Cd₆S₃Se₂Te (P31m) by DFT-r2SCAN → formation energy from the elements -0.74 eV/atom
BaSr₂ZnSi₂O₈ (P3̄m1) by DFT-r2SCAN → average electron effective mass 0.40 m_0
TiZr₄ (I4/m) by HSEsol → calculated E_gap 0.00 eV
TiTa₂Al₂ (P4/mbm) by DFT-HSE06 → formation energy from the elements -0.28 eV/atom
cubic Na₃Sb, +1.5% biaxial strain in the (001) plane by DFT-PBEsol → mean atomic volume 26.1 A^3/atom [lab value: unstrained Na3Sb (P63/mmc): volume = 29.48 Å³/atom (diffraction)]
Mg3HgZn4Te8 (P3m1) by DFT-PBEsol (remark: without LO-TO splitting) → highest optical phonon frequency at Γ 286 cm⁻¹
Rb2PdF5 (P4/mmm), at 2.5 GPa by DFT-r2SCAN (remark: without LO-TO splitting) → highest optical phonon frequency at Γ 549 cm⁻¹
Ni₅Al₃ (Cmmm), -1% biaxial strain in the (100) plane by DFT-HSE06 → calculated E_gap 0.00 eV
Ba2PdO3 (Immm) by DFT-PBEsol → maximum zone-centre vibrational frequency of the computational cell 622.3 cm⁻¹
Zn₇Se₃Te₄ (R3m) by DFT-HSE06 → mean atomic volume 26.5 A^3/atom
TaVW₂ (P2/m), on the lattice of TaNbW2 by DFT-HSE06 → electronic DOS in a window of about ±0.2 eV centered on the Fermi energy 0.841 states/eV per atom, ⟨vF⟩ 4.705 10⁵ m/s
Pb4SSe2Te (P4/mmm), -0.5% biaxial strain in the (001) plane by DFT-PBEsol → E_strained − E_unstrained 0.608 meV per atom, mean biaxial stress (tension positive) -0.716 GPa
CeFeGe₃ (I4mm), -2% uniaxial strain along [001] by CHGNet 0.3.0 (machine-learned potential) → E_strained − E_unstrained 1.060 meV per atom, applied uniaxial stress (σ > 0 for tension) -0.800 GPa
Sr₂SiO₄ (I4/mmm) by DFT-r2SCAN → formation energy from the elements -3.07 eV/atom [lab value: Sr2SiO4 (phase not stated): formation enthalpy = -2304.5 kJ/mol (298 K)]
Ga₂Sb₂TeS₃Se₂ (P1) by DFT-HSE06 → formation energy from the elements -0.40 eV/atom
RbMgScCl₆ (P312) by r²SCAN+rVV10 → mean atomic volume 29.0 A^3/atom